Calculated properties

When unstrained GaN (P63mc) is measured, the transverse speed of sound is 4.44 km/s (from the single-crystal elastic constants) and the Debye temperature is 600 K (298 K). We ran DFT (PBEsol) on wurtzite gallium nitride (P6_3mc, hexagonal) (+1.6% (11-20) biaxial strain) and found that its transverse sound velocity v_t of the polycrystalline aggregate is 4.211 km/s and its Debye temperature (elastic) is 613.9 K.

When K3LiI4 (Pm-3m) is calculated with PBE+D3(BJ), the transverse sound velocity v_t of the polycrystalline aggregate is 1.527 km/s and the Debye temperature (elastic) is 148.5 K.

We ran DFT (PBEsol) on Mg3ZnTe4 (P-43m) and found that its transverse sound velocity v_t of the polycrystalline aggregate is 1.798 km/s and its Debye temperature (elastic) is 189.6 K.

We ran DFT (PBEsol) on AlBPSb (P3m1, trigonal) and found that its transverse sound velocity v_t of the polycrystalline aggregate is 3.767 km/s and its Debye temperature (elastic) is 463.1 K.

We ran PET-OMAD-S (machine-learned potential) on Hf3Ni4Sn4Zr (P-43m, cubic) and found that its transverse sound velocity v_t of the polycrystalline aggregate is 2.649 km/s and its Debye temperature (elastic) is 331.8 K.

When AgAl2Cu (P2/m, monoclinic) is calculated with DFT (PBE), the transverse sound velocity v_t of the polycrystalline aggregate is 2.217 km/s and the Debye temperature (elastic) is 299.1 K.

When LiLu (Pm-3m, cubic) (using the LuAu cell parameters) is calculated with DFT (r2SCAN) (remark: doubtful), the transverse sound velocity v_t of the polycrystalline aggregate is 1.941 km/s and the Debye temperature (elastic) is 231.1 K.

When ordered Cs0.5K0.5I (P4/mmm, tetragonal) is calculated with DFT (PBEsol), the transverse sound velocity v_t of the polycrystalline aggregate is 1.186 km/s and the Debye temperature (elastic) is 106.7 K.

We ran DFT (PBEsol) on ordered Mg2Sn0.75Ge0.25 (Pm-3m, cubic) and found that its transverse sound velocity v_t of the polycrystalline aggregate is 2.872 km/s and its Debye temperature (elastic) is 326.5 K.

Experimentally, unstrained ZnS (phase not stated) has a Debye temperature of 336 K. Experimentally, unstrained ZnS (sphalerite, F-43m) has a transverse speed of sound of 2.56 km/s. We ran DFT (PBEsol) on wurtzite zinc sulfide (P6_3mc, hexagonal) (+3% (0001) biaxial strain) and found that its transverse sound velocity v_t of the polycrystalline aggregate is 2.858 km/s and its Debye temperature (elastic) is 349.7 K.

When As3Ba2Mg4Sb (Cm, monoclinic) is calculated with DFT (PBEsol), the transverse sound velocity v_t of the polycrystalline aggregate is 2.722 km/s and the Debye temperature (elastic) is 296.3 K.

We ran PET-OMAD-S (machine-learned potential) on KRbTe (F-43m, cubic) and found that its transverse sound velocity v_t of the polycrystalline aggregate is 1.445 km/s and its Debye temperature (elastic) is 132.6 K.

We ran DFT (PBEsol) on AlAs2B (R3m, rhombohedral) (-0.75% (0001) biaxial strain) and found that its transverse sound velocity v_t of the polycrystalline aggregate is 3.751 km/s and its Debye temperature (elastic) is 472.7 K.

When LiBO2 (I-42d) (+0.75% biaxial strain in the (001) plane) is calculated with DFT (PBEsol), the transverse sound velocity v_t of the polycrystalline aggregate is 6.283 km/s and the Debye temperature (elastic) is 1070 K.

Experiment gives unstrained ZnTe (cubic, F-43m) a Debye temperature of 225 K (single crystal). We ran DFT (PBEsol) on zinc-blende ZnTe (+1.5% (001) biaxial strain) and found that its transverse sound velocity v_t of the polycrystalline aggregate is 2.053 km/s and its Debye temperature (elastic) is 223.9 K.

When AsB2N (P-4m2, tetragonal) (+1% (100) biaxial strain) is calculated with DFT (PBEsol), the transverse sound velocity v_t of the polycrystalline aggregate is 5.931 km/s and the Debye temperature (elastic) is 912.9 K.